DFT results

## Hg$_{3}$Zn$_{5}$S$_{5}$Se$_{3}$ in P3m1, No. 156, under biaxial strain of +1% in the (0001) plane
HSE results
calculated electronic band gap: 0.78 eV

## Rb2AlGaS4 in C2
LDA results
remark: doubtful: this method may have relaxed the cell to another structure than the given one
effective mass of electrons: 0.36 m_e

## hexagonal Gd$_{2}$O$_{2}$S in P$\bar{3}$m1, No. 164, under biaxial strain of +2.25% in the (11$\bar{2}$0) plane
HSE03 results
magnetic moment per atom: 2.80 Bohr magnetons per atom

## anti-rutile Ti$_{2}$N, uniaxially strained by -3% along [001]
r²SCAN results
unit cell dimension a: 4.966 angstrom
cell parameter along the c axis: 2.932 angstrom
ρ: 5.041 g cm⁻³
mean nearest-neighbor separation: 2.045 angstrom
shortest center-to-vertex distance in the N coordination polyhedron: 2.045 angstrom
largest N–ligand distance in the first coordination shell: 2.085 angstrom
observed: unstrained Ti2N (P42/mnm): density = 4.913 g/cm³ (X-ray density); unstrained Ti2N (anti-rutile type, P42/mnm): a = 4.943, c = 3.036 Å (298 K)

## V2MoGe2 in P4/mbm
rMS-RPBEl results
D(E) averaged from about 0.2 eV below to about 0.2 eV above E$_{F}$: 0.819 states/eV per atom

## monoclinic La$_{2}$Ti$_{2}$O$_{7}$
r2SCAN+D3(BJ) results
average volume per atom: 12.6 A^3/atom
observed: volume = 12.65 Å³/atom (diffraction)

## Cu$_{2}$CdGeTe$_{4}$ in I$\bar{4}$2m, No. 121, shear strain of +3% between the [110] and [001] directions
HSE results
calculated electronic band gap: 0.68 eV

## SiH8 in I-4m2, at 1 GPa
LDA results
remark: without LO-TO splitting
highest Γ-point phonon frequency: 4052 1/cm

## Li$_{10}$SnP$_{2}$S$_{12}$ in P4$_{2}$mc, No. 105
r²SCAN results
effective mass of electrons: 0.46 m_e

## ZrScFe$_{7}$ in Cm, No. 8
r²SCAN results
average volume per atom: 13.9 A^3/atom

## wadsleyite (Mg$_{2}$SiO$_{4}$), under biaxial strain of +2.4% in the (001) plane
r2SCAN+rVV10 results
calculated electronic band gap: 5.28 eV
observed: unstrained Mg2SiO4 (Pnma): optical gap = 8.4 eV (optical absorption and reflectivity)

## Ti2Cr2C3 in R-3m
PET-OMat-S (machine-learned potential) results
E$_{form}$: -0.24 eV atom⁻¹